At the PBEsol level, Ba2OHI (C2/m) shows a calculated band gap of 2.87 eV. At the rVV10 level, a nanosheet of rhombohedral GaGeSe (R3̄m) (2-layer) shows a calculated band gap of 0.19 eV. At the r²SCAN level, the (110) surface of MgZnGa (C2/m) (11.1 Å film) shows a calculated band gap of 0.00 eV. According to PBEsol+D3, rhombohedral SnCdO₃ (R3c) has a calculated band gap of 0.72 eV. In the lab, SnCdO3 (perovskite) shows a band gap of 3.0 eV. At the mBEEF level, orthorhombic Hg₃CdSe₂S₂ (Cmm2) shows a calculated band gap of 0.00 eV. At the HSE06 level, monoclinic GeO₂(001) surface (C2/m) (t_film = 15.1 Å) shows a calculated band gap of 4.51 eV. In experiments on bulk GeO2 (rutile, P42/mnm), the band gap is 4.68 eV. At the HSE06 level, the (100) surface of La5GaSe4 (I4/m) (4.8 Å film) shows a calculated band gap of 0.00 eV. At the HSE06 level, tetragonal AlAgLa₄ (P4/mmm) shows a calculated band gap of 0.00 eV. According to HSEsol, monoclinic AuAgC₂N₂S₂ (Cc) has a calculated band gap of 3.26 eV. At the r²SCAN+rVV10 level, a sheet of HfVSnS6 (Cm) (2 layers) shows a calculated band gap of 0.23 eV. At the HSE06 level, hexagonal In₃AuPt₂La₃ (P6̄2m) shows a calculated band gap of 0.00 eV. According to HSE06, tetragonal Ni₂CaSiAs(100) surface (I4mm) (t_film = 6.0 Å) has a calculated band gap of 0.00 eV. According to HSE06+D3, a sheet of Ga2Te5 (Cmc21) (1 layer) has a calculated band gap of 1.56 eV. Measurements on Ga2Te5 (I4/m) find a smallest direct gap of 1.36 eV (film, optical absorption corrected for scattering). According to optB88-vdW, the (100) surface of CoPdP (P4/nmm) (8.9 Å film) has a calculated band gap of 0.00 eV. At the HSE12 level, tetragonal Ni₄Co₄Mn(100) surface (I4/mmm) (t_film = 3.7 Å) shows a calculated band gap of 0.00 eV. At the PBEsol level, the (10-10) surface of Y2PdAs2 (P63mc) (14.7 Å film) shows a calculated band gap of 0.00 eV.